Calculated properties

Task: estimate the PBEsol result for RuPtO4 [Cmmm].
Answer: volume 11 Å³ per atom

Q: What does PBEsol give for KCl?
A: The volume is 31 Å³ per atom.
As measured, KCl (Fm-3m) has a volume of 31.08 Å³/atom (298 K, diffraction).

Task: estimate the SevenNet-l3i5 (machine-learned potential) result for Ba3ZrRuSnO9 [Amm2].
Answer: volume 15 Å³ per atom

Task: estimate the PBE result for Ti5Al2C3 MAX phase.
Answer: volume 13 Å³ per atom

Q: What does PBE give for InGaSbAs [P3m1]?
A: The volume is 30 Å³ per atom.

Task: estimate the LDA result for KCo2SbAs [I4mm] (-0.75% uniaxial strain along [001]).
Answer: volume 20 Å³ per atom

Task: estimate the r2SCAN result for Sc2LaAlO6 [R3].
Answer: volume 12 Å³ per atom

Q: What does MACE-MPA-0 (machine-learned potential) give for AgCuNiSn [R3m]?
A: The volume is 16 Å³ per atom.

Task: estimate the PBE result for KLaZr2O6 [I-42m] (-0.8% biaxial strain in the (001) plane).
Answer: volume 14 Å³ per atom

Task: estimate the PBE result for double perovskite Ba2MnMoO6 [Fm-3m].
Answer: volume 14 Å³ per atom
In experiments on it, the volume is 13.62 Å³/atom (diffraction).

Q: What does r2SCAN give for Ga3As2Sb [I-4m2]?
A: The volume is 25 Å³ per atom.

Q: What does GFN1-xTB (tight binding) give for GeSi3C [R3m] (+1.2% biaxial strain in the (0001) plane)?
A: The volume is 19 Å³ per atom.

Q: What does PBEsol give for GaAl3O6 [Cm]?
A: The volume is 9 Å³ per atom.

Q: What does PBE+D3(BJ) give for GePtS2Se2 [P3m1] (-3% biaxial strain in the (0001) plane)?
A: The volume is 20 Å³ per atom.

Task: estimate the PBE result for Ti3Mn [Cmmm].
Answer: volume 15 Å³ per atom

Task: estimate the PBE result for Hf2N2O [Imm2].
Answer: volume 20 Å³ per atom